Simulation summary

According to r2SCAN meta-GGA, ScB2N3 in #36 has an average volume per atom of 8.7 Å³/atom.
According to DFT (PBE), CuV2O6 in P-1 has an average volume per atom of 13.6 Å³/atom.
According to r2SCAN meta-GGA, SrCa2SnS4 in #31 has an average volume per atom of 25.0 Å³/atom.
At the r2SCAN meta-GGA level, Mn18Al19Si17 in P4mm shows an average volume per atom of 12.0 Å³/atom.
At the DFT (PBE) level, GdPdIn in #189 shows an average volume per atom of 22.7 Å³/atom.
According to DFT (PBE), LiBaInP2 in #26 has an average volume per atom of 24.2 Å³/atom.
According to r2SCAN meta-GGA, MoN2 in #187 has an average volume per atom of 9.4 Å³/atom.
At the r2SCAN+rVV10 level, CsCdSb in #129 shows an average volume per atom of 35.8 Å³/atom.
According to r2SCAN+rVV10, KInSn2S6 in #12 has an average volume per atom of 24.3 Å³/atom.
According to r2SCAN meta-GGA, TlGa(SO4)2 in P321 has an average volume per atom of 14.5 Å³/atom.
At the r2SCAN meta-GGA level, La6NiAl2 in Immm shows an average volume per atom of 30.6 Å³/atom.
According to DFT (PBE), Li2BaZnAs2 in C2/m has an average volume per atom of 22.2 Å³/atom.
According to r2SCAN meta-GGA, YRu2Ge2 in #139 has an average volume per atom of 17.6 Å³/atom. Experimentally, it has a volume of 17.56 Å³/atom (diffraction).
According to DFT (PBE), TbIrBe2Si in I4mm has an average volume per atom of 15.2 Å³/atom.
At the r2SCAN meta-GGA level, K2HfS3 in #193 shows an average volume per atom of 24.9 Å³/atom.
According to r2SCAN+rVV10, YH2Br in #166 has an average volume per atom of 15.6 Å³/atom.